Task: estimate the r2SCANh result for cubic Li6PdBr8 (space group Fm-3m, no. 225).
Answer: band gap calculated with the r2SCANh hybrid functional 1.73 eV and difference between the direct and fundamental band gaps (r2SCANh) 0.15 eV

Task: estimate the r2SCANh result for triclinic Ca2FeSeCl4 (space group P-1, no. 2).
Answer: band gap calculated with the r2SCANh hybrid functional 1.66 eV and difference between the direct and fundamental band gaps (r2SCANh) 0.03 eV

Task: estimate the r2SCANh result for monoclinic LiMnGa2O5 (space group C2/m, no. 12).
Answer: band gap calculated with the r2SCANh hybrid functional 2.58 eV and difference between the direct and fundamental band gaps (r2SCANh) 0.00 eV

Task: estimate the r2SCANh result for orthorhombic TlFeO3 (space group Pnma, no. 62).
Answer: band gap calculated with the r2SCANh hybrid functional 1.24 eV and difference between the direct and fundamental band gaps (r2SCANh) 0.40 eV

Q: What does r2SCANh give for monoclinic Li2MnCrO4 (space group C2/m, no. 12)?
A: The band gap calculated with the r2SCANh hybrid functional is 2.06 eV and the difference between the direct and fundamental band gaps (r2SCANh) is 0.02 eV.

Q: What does r2SCANh give for monoclinic VCl4 (space group P2/m, no. 10)?
A: The band gap calculated with the r2SCANh hybrid functional is 2.05 eV and the difference between the direct and fundamental band gaps (r2SCANh) is 0.13 eV.

Q: What does r2SCANh give for rhombohedral CrCl3 (space group R-3, no. 148)?
A: The band gap calculated with the r2SCANh hybrid functional is 3.55 eV and the difference between the direct and fundamental band gaps (r2SCANh) is 0.06 eV.
In experiments on it, the optical gap is 1.76 eV (single crystal, low-temperature absorbance).

Q: What does r2SCANh give for monoclinic PdCrCl6 (space group C2, no. 5)?
A: The band gap calculated with the r2SCANh hybrid functional is 1.37 eV and the difference between the direct and fundamental band gaps (r2SCANh) is 0.03 eV.

Task: estimate the r2SCANh result for rhombohedral Ca2MnWO6 (space group R3, no. 146).
Answer: band gap calculated with the r2SCANh hybrid functional 2.85 eV and difference between the direct and fundamental band gaps (r2SCANh) 0.05 eV

Q: What does r2SCANh give for MnNbCl6 (space group R3)?
A: The band gap calculated with the r2SCANh hybrid functional is 1.32 eV and the difference between the direct and fundamental band gaps (r2SCANh) is 0.10 eV.

Task: estimate the r2SCANh result for MnO2 (space group I4/m).
Answer: band gap calculated with the r2SCANh hybrid functional 2.60 eV
Experimentally, MnO2 (I4/m) has a band gap of 1.3 eV (α).

Q: What does r2SCANh give for CoFeVO5 (space group C2/c)?
A: The band gap calculated with the r2SCANh hybrid functional is 2.32 eV.

Task: estimate the r2SCANh result for tetragonal BaAg2(CN)4 (space group I4/mmm, no. 139).
Answer: band gap calculated with the r2SCANh hybrid functional 2.53 eV and difference between the direct and fundamental band gaps (r2SCANh) 1.14 eV

Task: estimate the r2SCANh result for Ba2CoMnO6 (space group C2/m).
Answer: band gap calculated with the r2SCANh hybrid functional 2.12 eV and difference between the direct and fundamental band gaps (r2SCANh) 0.11 eV

Task: estimate the r2SCANh result for orthorhombic VO2 (space group Pmn2_1, no. 31).
Answer: band gap calculated with the r2SCANh hybrid functional 1.24 eV
Measurements on VO2 (phase not stated) find a band gap of 0.6 eV (approximate value).

Task: estimate the r2SCANh result for trigonal EuB2O3F2 (space group P31m, no. 157).
Answer: band gap calculated with the r2SCANh hybrid functional 3.98 eV and difference between the direct and fundamental band gaps (r2SCANh) 0.00 eV

Q: What does r2SCANh give for Na2TcI6 (space group R-3)?
A: The band gap calculated with the r2SCANh hybrid functional is 1.90 eV and the difference between the direct and fundamental band gaps (r2SCANh) is 0.00 eV.

Task: estimate the r2SCANh result for tetragonal Na4Fe3SbO8 (space group P4_32_12, no. 96).
Answer: band gap calculated with the r2SCANh hybrid functional 1.11 eV

Q: What does r2SCANh give for trigonal MnTiBr4 (space group P-3m1, no. 164)?
A: The band gap calculated with the r2SCANh hybrid functional is 2.11 eV and the difference between the direct and fundamental band gaps (r2SCANh) is 0.12 eV.

Q: What does r2SCANh give for orthorhombic CoAlCrO4 (space group Imma, no. 74)?
A: The band gap calculated with the r2SCANh hybrid functional is 3.33 eV and the difference between the direct and fundamental band gaps (r2SCANh) is 0.04 eV.

Q: What does r2SCANh give for tetragonal Sr2MgMn2Sb2O2 (space group I4/mmm, no. 139)?
A: The band gap calculated with the r2SCANh hybrid functional is 1.30 eV and the difference between the direct and fundamental band gaps (r2SCANh) is 0.11 eV.

Q: What does r2SCANh give for inverse spinel CuFe2O4 (space group Imma, no. 74)?
A: The band gap calculated with the r2SCANh hybrid functional is 1.85 eV and the difference between the direct and fundamental band gaps (r2SCANh) is 0.01 eV.

Task: estimate the r2SCANh result for monoclinic ThV2O6 (space group C2/m, no. 12).
Answer: band gap calculated with the r2SCANh hybrid functional 2.29 eV and difference between the direct and fundamental band gaps (r2SCANh) 0.00 eV

Q: What does r2SCANh give for Cr3MoS6 (space group R-3)?
A: The band gap calculated with the r2SCANh hybrid functional is 1.15 eV and the difference between the direct and fundamental band gaps (r2SCANh) is 0.17 eV.

Q: What does r2SCANh give for orthorhombic Fr5Co2O7 (space group Fmm2, no. 42)?
A: The band gap calculated with the r2SCANh hybrid functional is 1.77 eV and the difference between the direct and fundamental band gaps (r2SCANh) is 0.34 eV.

Q: What does r2SCANh give for rhombohedral CrRh2VO6 (space group R3, no. 146)?
A: The band gap calculated with the r2SCANh hybrid functional is 2.01 eV and the difference between the direct and fundamental band gaps (r2SCANh) is 0.02 eV.

Task: estimate the r2SCANh result for eskolaite (Cr2O3).
Answer: band gap calculated with the r2SCANh hybrid functional 3.97 eV and difference between the direct and fundamental band gaps (r2SCANh) 0.06 eV
Experimentally, it has a band gap of 3.5 eV (eskolaite).

Q: What does r2SCANh give for monoclinic CsCuF3 (space group C2/c, no. 15)?
A: The band gap calculated with the r2SCANh hybrid functional is 3.50 eV and the difference between the direct and fundamental band gaps (r2SCANh) is 0.00 eV.

Q: What does r2SCANh give for rhombohedral CrRuCl6 (space group R3, no. 146)?
A: The band gap calculated with the r2SCANh hybrid functional is 1.69 eV and the difference between the direct and fundamental band gaps (r2SCANh) is 0.00 eV.

Task: estimate the r2SCANh result for monoclinic NaCuFe2S4 (space group Pc, no. 7).
Answer: band gap calculated with the r2SCANh hybrid functional 1.60 eV

Task: estimate the r2SCANh result for rhombohedral CrVO3 (space group R3c, no. 161).
Answer: band gap calculated with the r2SCANh hybrid functional 2.27 eV and difference between the direct and fundamental band gaps (r2SCANh) 0.02 eV

Task: estimate the r2SCANh result for triclinic VI3 (space group P-1, no. 2).
Answer: band gap calculated with the r2SCANh hybrid functional 1.33 eV and difference between the direct and fundamental band gaps (r2SCANh) 0.02 eV
Experimentally, VI3 (phase not stated) has a band gap of 0.7 eV.